DFT results

monoclinic ordered Hf0.5Zr0.5O2 (Pc), -1.6% equibiaxial strain in (001) by GGA-PBE (remark: doubtful) => electron effective mass m* 1.81 m_0
skutterudite RhSb3, -2.4% equibiaxial strain in (001) by LDA => atomic volume 23.5 Å^3/atom [experimental value: unstrained RhSb3 (Im-3): volume = 24.59 Å³/atom (diffraction)]
orthorhombic ZrO2 (Pbcn) by PBE0@PBE => calculated VBM–CBM gap 6.55 eV [experimental value: ZrO2 (monoclinic, P21/c): band gap = 5.83 eV (direct)]
monoclinic ordered Ge0.25Si0.75O2 (C2/m) by r²SCAN => atomic volume 8.2 Å^3/atom
monoclinic ordered Ga0.375Al0.625N (Pm) by r²SCAN => atomic volume 10.8 Å^3/atom
tetragonal MnFePt6 (P4/mmm), +1.5% [110] uniaxial strain by r²SCAN => atomic volume 14.9 Å^3/atom
H4NF-I by PBEsol+D3 (remark: doubtful) => harmonic mean of the directional hole effective masses 5.658 m_0
α-AuO2F6 by r2SCAN+D3(BJ) => a 4.721 Å, b 4.963 Å, lattice parameter c 5.074 Å, calculated density 5.053 g/cm3, mean nearest-neighbour (NN) spacing 1.751 Å, shortest O–neighbor distance in the first coordination shell 1.165 Å [experimental value: a = 4.933, b = 4.973, c = 5.006 Å (diffraction, on the paper's own axes)]